| formula | symmetry | system | experiment | theory | remark | result |
|---|---|---|---|---|---|---|
| MgSnP | - | (10-11) film, around 8 Å in thickness, indices relative to the ordered structure's axes, outermost Sn exchanged for Ge | - | r2SCAN meta-GGA | - | density of electronic states g(E) within roughly 0.2 eV on either side of the Fermi level 0.392 states/eV per atom |
| (100)-oriented CaMnRhP2 surface | I-4m2, No. 119 | film thickness 3.9 Å | - | r2SCAN meta-GGA | - | largest local spin magnetic moment μ_spin 3.729 Bohr magnetons |
| ScNiSn | F-43m | (110) surface, 10.8 Å film | - | r2SCAN meta-GGA | - | work function 3.90 eV |
| (101)-oriented tetragonal scheelite BiVO4 surface | - | film thickness 9.3 Å | - | DFT-LDA | - | ionisation energy 6.47 eV |
| (11-20)-oriented InGaTe surface | P3m1, No. 156 | film thickness 8.3 Å | - | TM | - | density of electronic states g(E) within roughly 0.2 eV on either side of the Fermi level 0.248 states/eV per atom |
| Zr2TaS6 | C2/m, No. 12 | sheet, 2 ML | - | r2SCAN meta-GGA | doubtful | work function 5.33 eV |
| HfTiO4 | Pnc2, No. 30 | neutral titanium-site vacancy (VTi), 24 atoms per supercell | - | DFT (PBEsol) | - | net spin magnetic moment per cell 4 Bohr magnetons; largest local spin magnetic moment μ_spin 0.571 Bohr magnetons |
| In2Sb2Se3Te3 | C2/m, No. 12 | - | - | HSE06+D3(BJ) | doubtful: it includes the strain energy of another functional's geometry | heat of formation -0.29 eV/atom |
| YScIn2N4 | C2/m, No. 12 | neutral interstitial copper (Cu_{i}), 32-atom supercell, referenced to the pure elements | - | HSE06 hybrid DFT | doubtful: it includes the strain energy of another functional's geometry | defect formation energy 4.97 eV |
| (101)-oriented L10 VIr surface | - | film thickness 8.7 Å | - | HSE06 hybrid DFT | - | density of electronic states g(E) within roughly 0.2 eV on either side of the Fermi level 0.511 states/eV per atom |
| (11-20)-oriented Sr2P surface | R-3m, No. 166 | film thickness 11.1 Å | - | vdW-DF3-opt1 | doubtful: it includes the strain energy of another functional's geometry | γ_surf 0.63 J/m2 |
| Zr3O | - | (11-20) film, thickness t ≈ 11 Å | - | HSE06 hybrid DFT | - | work function 3.30 eV |
| Sn2PtSe6 | C2/m, No. 12 | sheet, 2 ML | - | r2SCAN meta-GGA | - | ionisation energy 5.92 eV |
| Sc4AsTe3 | Cmmm, No. 65 | silicon substitutional on arsenic (SiAs), substituted fraction x = 1/4 | - | BEEF-vdW | - | density of electronic states g(E) within roughly 0.4 eV on either side of the Fermi level 0.590 states/eV per atom |
| Pt3Ni5 | P4/mmm | (110) surface, 7.5 Å film | - | HSE06 hybrid DFT | doubtful: it includes the strain energy of another functional's geometry | γ_surf 1.58 J/m2 |
| BaAu2SnSeS3 | P1, No. 1 | - | - | mBJ | - | harmonic mean of the directional hole effective masses 0.732 m0 |
| NiCu | - | (001) film, thickness ~12 Å, Mn replacing the outermost Cu atoms | - | PBEsol+DMFT | - | largest lasting magnetic moment of any d shell in the paramagnetic regime 3.900 Bohr magnetons; maximum equal-time d-shell moment 3.987 Bohr magnetons |
| PtAuSn4 | P4/mmm | (101) surface, 7.6 Å film | - | AM05 | doubtful: it includes the strain energy of another functional's geometry | γ_surf 0.53 J/m2 |
| BaAl4O7 | Pmn21, No. 31 | - | - | evGW0@r2SCAN | - | calculated largest spacing between adjacent energy levels near the Fermi level 7.245 eV; calculated electronic gap between occupied and empty levels 7.245 eV |
| (001)-oriented IrPt8 surface | I4/mmm, No. 139 | film thickness 7.8 Å | - | DFT-LDA | - | work function 5.81 eV |
| orthorhombic LaGaO3 | Pnma, No. 62 | selenium substitutional on oxygen (SeO) (site 2 of 2), substituted fraction x = 1/24 | undoped LaGaO3 (Pnma): band gap 4.4 eV | DFT-LDA | doubtful: the cells may differ in a second way, such as a distortion that only some of them made, so their differences needn't come from the stated change | calculated largest spacing between adjacent energy levels near the Fermi level 2.497 eV; calculated electronic gap between occupied and empty levels 2.497 eV |
| (010)-oriented Sc3PTe surface | P21/m, No. 11 | film thickness 5.8 Å | - | r2SCAN meta-GGA | - | work function 3.26 eV |
| (110)-oriented TaNbW2 surface | Fm-3m, No. 225 | film thickness 6.8 Å | - | HSE06 hybrid DFT | - | work function 4.89 eV |
| La3CoGa3Sn2 | P-62m | - | - | DFT (PBEsol) | - | bulk modulus B 68 GPa |